Within DFT-PBE, orthorhombic SrAg2 (Imma, no. 74) is found to have a volume of 26.4 Å³/atom. Experimentally, it has a volume of 25.57 Å³/atom (diffraction). Within HSE06@PBE, 2H-MoTe2 is found to have a theoretical widest gap near the Fermi level of 1.093 eV and a theoretical gap between filled and empty levels of 1.093 eV. In experiments on MoTe2 (P63/mmc), the band gap is 0.88 eV (2H, 300 K, infrared measurement at ambient conditions). Within revPBE+D3(BJ), tetragonal AlCu (P4/mmm, no. 123) is found to have a bulk modulus of 132 GPa. Within DFT-PBE, the (10-10) surface of α-Ta2C (P-3m1) (10.8 Å film) is found to have a work function of 3.66 eV. Within PET-OMat-S (machine-learned potential), a neutral Li interstitial in GaP (R-3m) (28-atom cell, Ga-rich) is found to have a formation energy of -0.10 eV. A 2D slab of ordered GaTe0.125Se0.375S0.5 was studied in DFT-PBE, where its hole mass (harmonic mean over directions) equals 0.281 m_e. Within DFT-r2SCAN, a neutral titanium interstitial in monoclinic ordered Zr0.25Ti0.75O2 (P2, no. 3) (24-atom cell) is found to have a net spin moment of the cell of 2 μB and a largest spin moment on one atom of 0.611 μB. Within DFT (LDA), the tetragonal Ni2B(100) surface (I4/mcm, no. 140) (5.0 Å film) is found to have a density of states within about 0.2 eV of the Fermi level of 0.630 states/eV per atom.